DFT results

Calculations on lanthanum gallium oxide (Pm-3m, no. 221) with DFT (PBE) yield a volume of 12.0 Å³ per atom. Experimentally, LaGaO3 (Pnma) has a volume of 11.74 Å³/atom (diffraction).
With DFT (PBEsol), we obtain for a neutral S self-interstitial (S_i) in dilithium sulfide (I4/mmm, no. 139) (48-atom simulation cell, -1% equibiaxial strain parallel to (001)) a largest shift of a host atom of 1.031 Å.
Calculations on C substituting for N in TaN (P63/mmc) (1 in 18) with DFT (PBEsol) (remark: doubtful: it includes the strain energy of another functional's geometry) yield a substitution energy of 1.13 eV.
With r2SCAN meta-GGA, we obtain for ordered In0.25Al0.75P (I-42m, no. 121) a calculated band gap of 2.02 eV.
With DFT (PBE), we obtain for the bcc columbium (111) surface (t_film = 4.8 Å) a mean distance to the nearest neighbour of 2.577 Å, a distance between the film's outermost nuclei of 3.331 Å and a shortest distance between two atoms of 2.515 Å.
Calculations on D022 titanium trialuminide (I4/mmm, no. 139) with PET-OMAD-S (machine-learned potential) yield a volume of 15.6 Å³ per atom.
Calculations on the L12 AuCu3 (111) surface (Pm-3m, no. 221) (t_film = 4.3 Å) with DFT-LDA yield a density of states within about 0.2 eV of the Fermi level of 0.311 states/eV per atom.
Calculations on the (110) surface of Rb2ClI (P4/mmm) (11.7 Å film) with HSE06@PBE yield an ionization potential of 5.87 eV.
With DFT (PBE), we obtain for Zr substituting for Y (site 2 of 3) in Y6ScInN8 (C2/m) (1 in 12) a lattice constant a of 22.19 Å, a lattice constant b of 3.407 Å, a lattice constant c of 5.914 Å, a mean distance from the doped site to its 6 nearest neighbours of 2.328 Å and a change in volume per atom of -1.557 %.
Calculations on the FeNiCu (11-20) surface (P3m1, no. 156) (t_film = 3.7 Å) with DFT (PBEsol) yield a density of states within about 0.2 eV of the Fermi level of 0.803 states/eV per atom, a spin polarisation near the Fermi level of -53.55 % and a largest spin moment on one atom of 2.823 μB.
With DFT (PBE), we obtain for a neutral Li vacancy (V_Li) (next to 6 Li, 3 N and 1 O) in Li16Nb2N8O (R-3, no. 148) (cell size N_atoms = 27) a calculated gap between filled and empty levels of 0.000 eV.
Calculations on Ga substituting for Si (Ga_Si) (site 3 of 5) in SnSi5Ge6 (P3m1, no. 156) (1 in every 15 substituted) with DFT (PBE) yield a lattice constant a of 4.031 Å, a lattice constant c of 19.89 Å, a mean distance from the doped site to its 4 nearest neighbours of 2.471 Å and a change in volume per atom of 0.224 %.
With r2SCAN meta-GGA, we obtain for a sheet of Bi2Te2Se (R-3m) (1 layer) a mean electron mass of 0.11 electron masses.
With DFT-LDA, we obtain for the ordered In0.5Al0.5N (100) surface (Pmn2_1, no. 31) (t_film = 4.9 Å) an electron affinity of 4.76 eV.
With DFT (PBE), we obtain for the PdAu (11-20) surface (R-3m, no. 166) (t_film = 5.7 Å) a mean distance to the nearest neighbour of 2.772 Å, a distance between the film's outermost nuclei of 4.193 Å and a shortest distance between two atoms of 2.753 Å.
Calculations on the (10-10) surface of hcp Ir (P63/mmc) (14.1 Å film) with vdW-DF-C09 yield a density of states within about 0.2 eV of the Fermi level of 1.298 states/eV per atom.